Simulation summary

With HSE06, we obtain for Ga3LiAs2Te2 (P-4m2) a softest optical mode frequency at q = 0 (negative if unstable) of 44.63 cm^-1.
With PET-OMAD-S (machine-learned potential), we obtain for Ga2AlIn5N8 (Cm) a formation energy from the elements of -0.29 eV per atom.
Calculations on W4TiTa3 (Cmmm) with OFR2 (remark: doubtful: it includes the strain energy of another functional's geometry) yield a formation energy from the elements of -0.05 eV per atom.
Experimentally, NbCrN (P4/nmm) has a volume of 11.36 Å³/atom (diffraction). With optB88-vdW, we obtain for NbCrN (P4/nmm) an average volume per atom of 11.3 Å³/atom.
With HSE06, we obtain for In4NAs2Sb (P3m1) a formation energy from the elements of 0.03 eV per atom.
Calculations on CdAg2GeS2Se2 (Fmm2) with r²SCAN (remark: without LO-TO splitting) yield a highest Γ-point phonon frequency of 348 cm^-1.
Calculations on LuB2C2 (P4/mbm) with SCAN yield a formation energy from the elements of -0.51 eV per atom.
With PET-MAD-S 1.6 (machine-learned potential), we obtain for Al3PtTa2 (R-3m) a second-order elastic constant C44 of 106.3 GPa, a Poisson's ratio from the Hill-averaged bulk and shear moduli of 0.241, a longitudinal wave speed c_L in a polycrystal of 5.377 km/s, an aggregate shear-wave velocity V_S of 3.141 km/s and a Debye temperature (elastic) of 416.6 K.
With GGA-PBEsol, we obtain for antiperovskite Sr3NSb (Pm-3m) (-3% biaxial strain in the (001) plane) a strain energy per atom of 20.68 meV per atom and an avg. in-plane stress (+ = tension) of -4.261 GPa.
With GGA-PBEsol, we obtain for In2GaPSb2 (P-4m2) a Voigt–Reuss–Hill shear modulus of 26.42 GPa, an aggregate Young's modulus Y (VRH) of 67.80 GPa, a second-order elastic constant C11 of 92.19 GPa, a second-order elastic constant C12 of 24.25 GPa, a second-order elastic constant C13 of 39.83 GPa and a second-order elastic constant C33 of 77.35 GPa.
With HSE06, we obtain for Fe2RuIrSr2Ge4 (C222) a formation energy from the elements of -0.44 eV per atom.
With rVV10, we obtain for YBr2Cl (P1) an average volume per atom of 33.0 Å³/atom.
Calculations on CdCo2P2 (I4/mmm) (+0.75% biaxial strain in the (100) plane) with MACE-MPA-0 (machine-learned potential) yield a softest optical mode frequency at q = 0 (negative if unstable) of 108.3 cm^-1.
Calculations on VHf3C4 (I4/mmm) with PET-OMat-S (machine-learned potential) yield an average volume per atom of 11.7 Å³/atom.
With HSE06, we obtain for LuSeF (P4/nmm) a calculated E_g^dir of 1.992 eV.
Calculations on SrAl2P2 (R-3m) (on the lattice of SrIn2P2) with PBEsol+D3(BJ) yield a softest optical mode frequency at q = 0 (negative if unstable) of 107.8 cm^-1.
In the lab, unstrained Si (diamond cubic, Fd-3m) shows a highest zone-centre phonon of 520 cm⁻¹ (single crystal, micro-Raman). With GGA-PBEsol, we obtain for Si (C2/m) (-1% uniaxial strain along [100]) (remark: without LO-TO splitting) a highest Γ-point phonon frequency of 534 cm^-1.
Calculations on Pb3S2Te (P-3m1) with r²SCAN yield a lattice parameter a of 4.356 Å, a lattice constant c of 10.65 Å, a mass per unit volume of 7.715 g/cm3 and an average nearest-neighbor distance of 3.044 Å.
With LDA, we obtain for Ag2Au2CaBa (P-3m1) an electronic density of states near the Fermi level (within about 0.2 eV) of 0.344 states/eV per atom.
With SOGGA, we obtain for ZrSc2Zn (P4/mmm) a formation energy from the elements of -0.19 eV per atom.
With GGA-PBEsol, we obtain for Pd4Mo (R-3m) (+1.5% biaxial strain in the (0001) plane) a softest optical mode frequency at q = 0 (negative if unstable) of 59.69 cm^-1.
Calculations on Cd6SSe4Te (P3m1) with r²SCAN yield a softest optical mode frequency at q = 0 (negative if unstable) of 20.15 cm^-1, an average lattice thermal conductivity at 300 K of 4.175 W/(m K), a κ_ph(300 K) perpendicular to the c axis of 4.447 W/(m K) and a mean phonon thermal conductivity κ_ph at 300 K, excluding phonon-isotope scattering of 4.236 W/(m K).
Calculations on Tl2SCl6 (Immm) with GGA-PBEsol yield a CBM effective mass of 0.51 m0.
Calculations on AlLaS2 (Pm) with DD-r²SCANH yield a calculated band gap E_g of 0.76 eV.